Simulation summary

In the lab, SiO2 (P3121) shows a volume of 12.58 Å³/atom (diffraction). Calculations on SiO2 (space group P3121) with r2SCAN+rVV10 yield a V/N of 12.3 Å3/atom.
Experiment gives ZnAl2S4 (Fd-3m) a volume of 17.88 Å³/atom (diffraction). Calculations on ZnAl2S4 (zinc thioaluminate) (space group Cmc2_1) with r²SCAN yield a V/N of 23.2 Å3/atom.
Calculations on magnesium ruthenium oxide (Mg3RuO5) (space group Cmc2_1) with r²SCAN yield a V/N of 9.9 Å3/atom.
With r²SCAN, we obtain for strontium magnesium germanide (SrMg5Ge3) (space group P4/nmm) a V/N of 23.1 Å3/atom.
With r2SCAN+rVV10, we obtain for MnFeSe2I (space group C2/m) a V/N of 26.1 Å3/atom.
Calculations on strontium lanthanum cobalt oxide (Sr2LaCoO5) (space group Ccce) with r2SCAN+U yield a V/N of 15.0 Å3/atom.
With r²SCAN, we obtain for Co3ZnGa3 (space group P21/m) a V/N of 12.8 Å3/atom.
Calculations on BiSnGeO5 (space group P1) with r2SCAN+rVV10 yield a V/N of 12.6 Å3/atom.
With r²SCAN, we obtain for barium gold gallium sulfide (BaAu3GaS4) (space group C2/m) a V/N of 24.9 Å3/atom.
With r²SCAN, we obtain for lanthanum scandium indium nitride (LaSc3InN5) (space group P1) a V/N of 13.5 Å3/atom.
Calculations on SnSb2O7 (space group C222_1) with r2SCAN+rVV10 yield a V/N of 11.6 Å3/atom.
Calculations on aluminum titanium sulfide (AlTiS3) (space group C2/m) with r2SCAN+rVV10 yield a V/N of 18.1 Å3/atom.